When a neutral P vacancy (site 6 of 7) in Ga$_8$P$_7$As [P3m1, no. 156] (48-atom supercell, referenced to the pure elements) is calculated with MACE-MPA-0 (machine-learned potential), the defect formation enthalpy ΔH$_f$ is 2.83 eV.
When FeRu$_2$Ti$_3$ [P4/mmm, no. 123] is calculated with SevenNet-0 (machine-learned potential), the bulk modulus is 214 GPa.
When a neutral F vacancy (site 1 of 3) in AgMg$_2$F$_5$ [Cmcm, no. 63] (48-atom supercell, referenced to the pure elements) is calculated with DFT (PBEsol), the defect formation enthalpy ΔH$_f$ is 5.23 eV.
We ran HSE06 hybrid DFT on a neutral Ti vacancy (11-fold site) in ZnTi$_6$Te$_2$ [P$\bar{6}$2m, no. 189] (27-atom supercell, referenced to the pure elements) (remark: doubtful: it includes the strain energy of another functional's geometry) and found that its defect formation enthalpy ΔH$_f$ is 1.53 eV.
We ran DFT (PBEsol) on TaSr$_{15}$O$_{16}$ [Im$\bar{3}$m, no. 229] (remark: doubtful) and found that its maximum spin magnetic moment on a single atom is 0.089 μ_B.
When a (110)-oriented film of GaZnMg$_4$ (thickness ~12 Å, In replacing the outermost Ga atoms) is calculated with HSE12, the vacuum work function is 3.89 eV.
When the Ni$_2$PdPtFe$_2$ (110) surface [P4/mmm, no. 123] (3.7 Å thin film) is calculated with DFT (PBEsol), the vacuum work function is 5.01 eV.
We ran r2SCAN meta-GGA on a neutral Hf-on-Pd antisite in Al$_2$Ni$_3$PdHf$_2$ [P3m1, no. 156] (32-atom supercell) and found that its N(E) within ~0.4 eV of E$_F$ is 0.494 states/eV per atom.
We ran HSE06 hybrid DFT on Se-site S (site 2 of 2) in InY$_4$Se$_3$ [I4/mmm, no. 139] (site fraction 1/15) and found that its substitution energy E$_{sub}$ is -0.21 eV.
We ran DFT (PBEsol) on the Ga$_4$Cu$_2$YCa (110) surface [Amm2, no. 38] (8.9 Å thin film) and found that its vacuum work function is 3.41 eV.
We ran r2SCAN meta-GGA on Pt-site Re (next to 12 Pt) in CuPt$_7$ [Fm$\bar{3}$m, no. 225] (site fraction 1/28) and found that its N(E) within ~0.4 eV of E$_F$ is 0.991 states/eV per atom.
We ran DFT (PBEsol) on YRhAu2 [I-4m2] and found that its ΔH$_f$ is -0.63 eV atom⁻¹.
When Ir substituting for Rh in CaRhN [P42/mmc] (1 in 8) is calculated with r2SCAN meta-GGA, the N(E) within ~0.4 eV of E$_F$ is 0.368 states/eV per atom.
When the neutral C interstitial in RhBa$_2$ [P$\bar{3}$m1, no. 164] (Ba-rich environment, 36 atoms per supercell) is calculated with PET-MAD-S 1.6 (machine-learned potential), the defect formation enthalpy ΔH$_f$ is 0.91 eV.
When Cd-site vanadium (site 2 of 2) in Hg$_2$Cd$_2$MgTe$_5$ [Cm, no. 8] (site fraction 1/6) is calculated with HSE06 hybrid DFT, the theoretical HOMO-LUMO gap is 0.823 eV, the total magnetization of the cell is 3 μ_B and the maximum spin magnetic moment on a single atom is 2.715 μ_B.
We ran HSE06 hybrid DFT on Zn$_3$AuCu$_{17}$Pt$_3$ [C2, no. 5] and found that its N(E) within ~0.4 eV of E$_F$ is 0.256 states/eV per atom.
When PtTi$_2$S$_4$Se$_2$ [Cm, no. 8] is calculated with DFT-LDA (remark: doubtful: the gap is so narrow that the bands may be inverted), the effective mass of electrons is 1.22 m₀.
When Sn substituting for Ga (site 1 of 5) in Ba2CuGa7 [C222] (1 in 21) is calculated with HSE06 hybrid DFT, the substitution energy E$_{sub}$ is 0.09 eV.
We ran HSE06 hybrid DFT on the Ga$_4$InAs$_4$Sb (100) surface [Imm2, no. 44] (4.1 Å thin film) and found that its γ$_{surf}$ is 0.47 J/m².
When Zn$_4$Rh$_5$Co$_3$B$_4$ [P1, no. 1] is calculated with r2SCAN meta-GGA, the mean Co–neighbor distance (3 nearest neighbors) is 2.071 Å.
When a neutral Mo vacancy in NiMo$_2$Ti$_3$ [P4/mmm, no. 123] (24-atom supercell) is calculated with DFT (PBEsol), the N(E) within ~0.4 eV of E$_F$ is 1.071 states/eV per atom.
When the Sr$_2$Sb$_2$Te (101) surface [I4/mmm, no. 139] (8.3 Å thin film) is calculated with HISS (remark: doubtful: it includes the strain energy of another functional's geometry), the γ$_{surf}$ is 0.33 J/m².
We ran MN12-SX on Ta$_2$CaSrN$_2$O$_4$ [Pm, no. 6] and found that its theoretical band gap E$_g$ is 2.65 eV. As measured, Ta2CaSrN2O4 (alloy, I4/mcm) has a band gap of 2.35 eV (diffuse reflectance).
When Ru2RhAl3 [P4/mmm] is calculated with DFT (PBEsol), the N(E) within ~0.2 eV of E$_F$ is 0.642 states/eV per atom.